Crystal  Space group  System  measured  Method  Remark  Result
lautite (CuAsS)  -  (010) surface, 7.7 Å film  -  PBE  -  surface energy 0.4 J/m²
ScSe  -  (001) thin film, about 8 Å thick, with Mn for the outermost Sc  -  PBEsol  -  density of states within about 0.2 eV of the Fermi level 0.391 states/eV per atom; spin polarisation near the Fermi level -50.65 %; largest spin moment on one atom 4.039 μB
rhombohedral InAlO3  No. 155  Pb-for-In substitution (Pb(In)), 1 in 8  -  vdW-DF-cx  -  net spin moment of the cell 0.926 μB; largest spin moment on one atom 0.210 μB
tetragonal SnSe2  No. 122  (110) surface, 17.8 Å film  bulk SnSe2 (phase not stated): band gap 1.0 eV (indirect, bulk)  r²SCAN  -  calculated band gap 1.5 eV
WMo2ReSe8  Pmm2  neutral Se vacancy (next to 1 Mo and 2 W), 24-atom cell, from the pure elements  -  rev-vdW-DF2  doubtful: it includes the strain energy of another functional's geometry  defect formation energy 2.9 eV
cubic antiperovskite Ca3GeO  -  -  -  PBEsol  -  bulk modulus 63 GPa
cubic Mg2CoO4  No. 227  Na-for-Mg substitution (Na(Mg)), 1 in 8  -  r²SCAN  doubtful  net spin moment of the cell 0.002 μB; largest spin moment on one atom 3.127 μB
trigonal InGaSe2  No. 164  nanosheet, 3 layers  -  LDA  doubtful  ionization potential 5.5 eV
rhombohedral TaNbC2  No. 166  W-for-Nb substitution (W(Nb)), 1 in 7  -  rev-vdW-DF2  -  density of states within about 0.4 eV of the Fermi level 0.344 states/eV per atom
Zr2N2O  -  (001) film, about 8 Å thick (on the ordered crystal's own axes), with S for the outermost O  -  PBEsol  -  work function 4.7 eV
AgP2BiSe6  R-3  -  smallest direct gap 1.67 eV (at 20 K, by thermoreflectance, on a thin flake)  HSE06@PBE  -  calculated smallest direct gap 2.008 eV
tetragonal NiZnAl4  No. 97  -  -  PBEsol  -  density of states within about 0.2 eV of the Fermi level 0.353 states/eV per atom
perovskite RbMnF3  No. 221  -  a = 4.242 Å (cubic perovskite), density 4.317 g/cm³ (cubic perovskite, 300 K, X-ray density)  PBE  not the ground state  lattice constant a 4.299 Å; density 4.125 g/cm³; mean distance to the nearest neighbour 2.328 Å; mean distance from Rb to its 12 nearest neighbours 3.040 Å
PtSeS  P3m1  -  -  rSCAN  -  density of states within about 0.4 eV of the Fermi level 0.101 states/eV per atom
BiSbSe2Te  R3m  -  BiSbSe2Te (alloy, R-3m): band gap 0.26 eV (5 K, onset of infrared transmittance)  HSE06  doubtful: the step to a band edge, which was taken from another method's bands, may not hold here  calculated band gap 0.2 eV
Sn3GeS2Se6  -  sheet  -  PET-MAD-S 1.6 (machine-learned potential)  -  energy of mixing from Sn2SSe3 and Ge2SSe3 as such sheets 14.95 meV/atom
1T-TaS2  P-3m1  sheet, 1 layer  -  PET-OMat-S (machine-learned potential)  doubtful: it includes the strain energy of another functional's geometry  energy of formation -1.0 eV per atom
ScInAl2N4  R-3m  -  -  PBE  -  energy of formation -0.9 eV per atom
tetragonal HfTi3N4  No. 123  neutral vacancy on the N sublattice (V(N)) (next to 1 Hf and 5 Ti), 32-atom cell, from the pure elements  -  PBEsol  -  defect formation energy 3.0 eV
willemite-II Si3N4  I-43d  neutral N vacancy, 56-atom cell  -  r²SCAN  -  net spin moment of the cell 1 μB; largest spin moment on one atom 0.050 μB
tetragonal Cd3SeTe2  No. 119  (100) surface, 4.5 Å film  -  AM05  -  electron affinity 3.2 eV
triclinic HfTi3O8  No. 1  -  -  PBE  -  lattice constant a 3.873 Å; lattice constant b 5.665 Å; lattice constant c 7.711 Å; density 5.035 g/cm³; mean distance to the nearest neighbour 1.937 Å; mean distance from Hf to its 6 nearest neighbours 2.069 Å
zinc-blende GaN  No. 216  -  C11 285 GPa (4.7 K, picosecond acoustics); GaN (F-43m): Young's modulus 293 GPa (film, Berkovich nanoindentation), C12 149 GPa (film, 515 nm, 295 K, surface Brillouin scattering), C44 157.7 GPa (film, 515 nm, 295 K, surface Brillouin scattering); GaN (P63mc): shear modulus 123 GPa (isotropic average of measured elastic constants), Poisson's ratio 0.18 (single crystal, 298 K)  r²SCAN  -  shear modulus (Hill average) 110.8 GPa; Young's modulus (Hill average) 279.4 GPa; elastic constant C11 278.3 GPa; elastic constant C12 153.2 GPa; elastic constant C44 162.4 GPa; Poisson's ratio (Hill average) 0.261
NbO  Pm-3m  neutral H interstitial, 24-atom cell, O-rich  -  PBEsol  -  defect formation energy -0.5 eV
rhombohedral SnGeSeTe  No. 160  (11-20) surface, 8.3 Å film  -  LDA  -  surface energy 0.5 J/m²
Ga2NP  R3m  neutral P-on-N antisite, 28-atom cell  -  PBEsol  doubtful  density of states within about 0.4 eV of the Fermi level 0.052 states/eV per atom
VFeSb  F-43m  (110) surface, 10.2 Å film  -  revTPSS  doubtful: it includes the strain energy of another functional's geometry  surface energy 2.2 J/m²
Al5GaN6  P31m  (10-10) surface, 14.1 Å film  -  LDA  -  ionization potential 6.1 eV
orthorhombic CoNi2Si6  No. 71  (100) surface, 3.8 Å film  -  LDA  doubtful: it includes the strain energy of another functional's geometry  surface energy 1.8 J/m²
rhombohedral RbGdSe2  No. 166  -  -  MACE-MPA-0 (machine-learned potential)  -  energy of formation -1.8 eV per atom
tetragonal MgAl2O4  No. 141  Na-for-Mg substitution (Na(Mg)), 1 in 4  -  PET-OMat-S (machine-learned potential)  -  substitution energy 4.7 eV
orthorhombic CdCuGe  No. 46  -  -  PET-MAD-S 1.6 (machine-learned potential)  -  shear modulus (Hill average) 20.84 GPa; Young's modulus (Hill average) 57.99 GPa